Calculated properties

[GGA-PBE] LaYNb2O8 (C2): d_min(Nb–first shell) = 1.858 Å, maximum distance from Nb to its first-shell neighbors = 1.911 Å
[GGA-PBEsol] LiHg3 (#194), +3.6% isotropic strain within the (0001) plane: average volume per atom = 20.8 Å³ per atom
[GGA-PBE] 6H-SiC (remark: doubtful: it includes the strain energy of another functional's geometry): energy relative to the P-6m2 phase = -506.1 meV atom⁻¹
[GGA-PBEsol] Li2NiAlO4 (#12), -0.75% isotropic strain within the (001) plane: electronic density of states near the Fermi level (within about 0.2 eV) = 0.275 states/eV per atom, near-E_F spin polarization = 99.85 %, maximum site-projected spin moment = 0.741 μB, elastic strain energy = 0.885 meV atom⁻¹, average of the two in-plane principal stresses (tension taken as positive) = -1.982 GPa
[PET-OMAD-S (machine-learned potential)] InSc2AlO6 (#146), +1.5% isotropic strain within the (0001) plane: average volume per atom = 11.1 Å³ per atom
[revTPSS] LaYAl2O6 (P-3m1): calculated smallest valence-to-conduction band gap at the same k-point = 3.692 eV
[GFN1-xTB (tight binding)] cubic GaAs, uniaxial ε_[110] = +4.5%, ε_⊥ = 0 (remark: without LO-TO splitting): highest Γ-point phonon frequency = 206 cm⁻¹ [measured: unstrained GaAs (F-43m): highest zone-centre phonon 269.1 cm⁻¹ (polycrystal, 295 K, micro-Raman)]
[GGA-PBEsol] InGa5As3Sb3 (Cm): cell parameter a = 15.66 Å, cell parameter along the b axis = 4.206 Å, unit-cell edge length c = 10.01 Å, ρ = 5.514 g/cm³, average nearest-neighbor distance ⟨d_NN⟩ = 2.521 Å, β (conventional cell) = 105.8 °
[GFN1-xTB (tight binding)] 2H-WSe2, biaxially strained by -3% in the (0001) plane, cell otherwise fixed (remark: doubtful): hole effective mass (harmonic mean over directions) = 0.650 m_e [measured: WSe2 (1H monolayer, P63/mmc): hole mass 0.42 m_e (monolayer, doped, scanning SET compressibility)]
[GGA-PBE] In3P2As (#20): relative energy vs. I-4m2 ordering = -1.336 meV atom⁻¹
[PW91] ScAgO3 (#221) (remark: doubtful): electronic density of states near the Fermi level (within about 0.2 eV) = 0.284 states/eV per atom
[GGA-PBEsol] B1 BaS, +1% uniaxial strain parallel to [001]: total (electronic + ionic) dielectric constant = 14.8 [measured: unstrained BaS (Fm-3m): static permittivity 11.3]